Simulation summary

## AgNa2Cl3 (space group P-3m1, #164)
PET-OMAD-S (machine-learned potential) results
mean atomic volume: 21.4 Å³ per atom

## SnHg3Se4 (space group I4/mmm, #139)
PET-OMat-S (machine-learned potential) results
C44: 17.58 GPa
ν_VRH: 0.342
v_L (polycrystal): 3.019 km/s
polycrystalline transverse sound velocity: 1.479 km/s
Debye temperature Θ_D from the average sound velocity: 168.8 K

## AlB2-type vanadium diboride, (0001)-plane biaxial strain: -0.8%
r²SCAN results
mean atomic volume: 7.7 Å³ per atom
expt.: unstrained VB2 (P6/mmm): volume 7.82 Å³/atom (diffraction)

## Pb2SnI6 (space group R-3m, #166)
rev-vdW-DF2 results
formation enthalpy: -0.90 eV atom⁻¹

## Au2SnBi (space group P3m1, #156), at the lattice parameters of Cu2SnBi
optB88-vdW results
electronic density of states near the Fermi level (within about 0.4 eV): 0.334 states/eV per atom

## gold (Au), (111)-plane biaxial strain: +1.5%
HSE results
electronic density of states near the Fermi level (within about 0.2 eV): 0.231 states/eV per atom
mean Fermi speed: 16.62 10⁵ m/s
average in-plane stress (tensile positive): 1.599 GPa

## InMoN2 (space group R-3m, #166)
r²SCAN results
mean atomic volume: 13.2 Å³ per atom

## spinel CuRh2S4
GGA-PBEsol results
density: 5.748 g cm⁻³
avg. NN distance r_NN: 2.283 Å
a: 9.722 Å
average Cu-site bond length (4 nearest neighbors): 2.258 Å
expt.: density 5.48 g/cm³ (cuprorhodisite), a = 9.79 Å (spinel)

## HfZrCu2Ga2 (space group P-6m2, #187), +1% [0001] uniaxial strain, lateral dimensions fixed
optB88-vdW results
electronic density of states near the Fermi level (within about 0.4 eV): 0.679 states/eV per atom

## C12H16CdN2S8 (space group C2/m, #12), +1.6% biaxial strain in (010), no Poisson relaxation
HSE06+D3(BJ) results
CBM effective mass: 1.79 m0

## TiNbN (space group P4/nmm, #129)
PET-OMat-S (machine-learned potential) results
mean atomic volume: 12.9 Å³ per atom

## Ti5C2N3 (space group Immm, #71), (001)-plane biaxial strain: -1.5%
GGA-PBEsol results
electronic density of states near the Fermi level (within about 0.2 eV): 0.344 states/eV per atom
energy relative to the unstrained structure: 8.696 meV per atom
average in-plane stress (tensile positive): -9.908 GPa

## chalcopyrite magnesium germanium diphosphide, (001)-plane biaxial strain: +3%
HSE results
calculated E_g (direct): 1.843 eV
hole effective mass (harmonic mean over directions): 0.287 m0
median ħω of optical transitions: 5.264 eV
energy relative to the unstrained structure: 9.870 meV per atom
average in-plane stress (tensile positive): 2.369 GPa
expt.: unstrained MgGeP2 (sphalerite, F-43m): band gap 2.0 eV

## Ti2TaV3C4 (space group P-3m1, #164), pressurized to 16 GPa
AM05 results
net magnetic moment μ: 0.13 μB per atom

## Te3P4 (space group R-3m, #166), at the lattice parameters of Te3As4
BEEF-vdW results
remark: doubtful: a control may not isolate what it is meant to, or may not be quite as described
electronic density of states near the Fermi level (within about 0.4 eV): 0.320 states/eV per atom

## HgZn4S3Se2 (space group Imm2, #44)
r²SCAN results
Voigt–Reuss–Hill shear modulus: 27.03 GPa
Young's modulus (Voigt–Reuss–Hill average): 71.71 GPa
ν_VRH: 0.327
v_L (polycrystal): 4.404 km/s
polycrystalline transverse sound velocity: 2.235 km/s

## Ni6SiGe (space group P4/mmm)
AM05 results
calculated VBM–CBM gap: 0.00 eV

## Zr3Rh (space group Pm-3n, #223), at the lattice parameters of Nb3Rh
r²SCAN results
ν_VRH: 0.440
v_L (polycrystal): 5.376 km/s
polycrystalline transverse sound velocity: 1.763 km/s
Debye temperature Θ_D from the average sound velocity: 232.2 K
expt.: unstrained Zr3Rh (amorphous): Debye temperature 191 K (calorimetric, liquid quenched)

## Ni6CuCo (space group P4/mmm, #123)
WC results
calculated VBM–CBM gap: 0.00 eV

## 87R-carborundum (space group R3m, #160)
GGA-PBEsol results
remark: without LO-TO splitting
highest optical phonon frequency at Γ: 948 cm⁻¹
expt.: SiC (3-layer polytype, F-43m): highest zone-centre phonon 795 cm⁻¹ (Raman)

## PbIn2SnO6 (space group R-3, #148)
GGA-PBEsol results
lowest optical phonon frequency at Γ (imaginary shown as negative): 64.62 cm⁻¹
average electronic part of the relative permittivity: 4.680
isotropically averaged refractive index n(λ → ∞): 2.163

## PtCu5Co4 (space group P3m1, #156)
EAM (force field) results
Voigt–Reuss–Hill shear modulus: 50.14 GPa
Young's modulus (Voigt–Reuss–Hill average): 135.2 GPa
C11: 227.4 GPa
C12: 136.5 GPa
C13: 88.58 GPa
C33: 257.6 GPa

## CoNi3Cu2 (space group P-3m1, #164)
HSE results
remark: doubtful
mean atomic volume: 11.9 Å³ per atom

## nickel disilicide (NiSi2) (space group Fm-3m, #225), (001)-plane biaxial strain: -1.5%
r²SCAN results
lowest optical phonon frequency at Γ (imaginary shown as negative): 312.9 cm⁻¹

## Mg2B3 (space group C2/m, #12), at the lattice parameters of Mg2C3
r²SCAN results
remark: doubtful: a control may not isolate what it is meant to, or may not be quite as described
avg. NN distance r_NN: 1.934 Å
avg. 1NN shell distance (B site): 1.683 Å

## Nb5Mo (space group P4/mmm)
HSE results
remark: doubtful: it includes the strain energy of another functional's geometry
formation enthalpy: -0.05 eV atom⁻¹

## TaSiC2 (space group Pmm2, #25)
r²SCAN results
electronic density of states near the Fermi level (within about 0.2 eV): 0.303 states/eV per atom
mean Fermi speed: 4.167 10⁵ m/s

## Ag3BiO4 (space group I-42m, #121), at the lattice parameters of Ag3NbO4
r²SCAN results
avg. NN distance r_NN: 2.115 Å
average Bi-site bond length (4 nearest neighbors): 2.030 Å

## germanium monoselenide (GeSe) (space group P6_3/mmc, #194)
rMS-RPBEl results
mean atomic volume: 22.8 Å³ per atom
expt.: GeSe (Pnma): volume 22.91 Å³/atom (diffraction)

## Zr2HfS2Se4 (space group P3m1, #156)
r2SCAN+rVV10 results
strong-absorption onset (α = 10 μm⁻¹): 1.657 eV
reflectivity at 589 nm: 42.40 %
refractive index at a wavelength of 589 nm: 3.919
imaginary part of the refractive index at 589 nm: 1.737
refractive index at a wavelength of 193 nm: 1.865
imaginary part of the refractive index at 193 nm: 2.119

## ordered Hf0.25Ti0.75Si (space group Pmmm, #47), -3% [100] uniaxial strain, lateral dimensions fixed
PET-MAD-S 1.6 (machine-learned potential) results
energy relative to the unstrained structure: 10.27 meV per atom
axial stress under uniaxial loading (tensile positive): -7.489 GPa

## Au3AlSbBi (space group P2_1/m, #11)
GGA-PBEsol results
electronic density of states near the Fermi level (within about 0.4 eV): 0.369 states/eV per atom